Calculated properties

BrTeY (Pmmn), -1% biaxial strain parallel to (001)
functional: evGW0@PBEsol
computed E_g (direct): 2.499 eV

hafnon (HfO4Si)
functional: r2SCAN
atomic volume: 10.7 Å3/atom
lab value: volume = 10.73 Å³/atom (diffraction)

Be4S5Zn (R3m)
functional: SevenNet-l3i5+D3(BJ) (machine-learned potential)
atomic volume: 15.0 Å3/atom

ordered Mg0.5Zn0.5S (P-4m2)
functional: PBEsol
atomic volume: 20.8 Å3/atom